YNiAl4Ge2 (R-3m): calculated and measured properties

Lattice constant a: expt.: 4.083 Å (polycrystal, Guinier powder X-ray diffraction) | calculated: DFT-r2SCAN 4.07 Å
Lattice constant c: expt.: 30.845 Å (polycrystal, Guinier powder X-ray diffraction) | calculated: DFT-r2SCAN 30.85 Å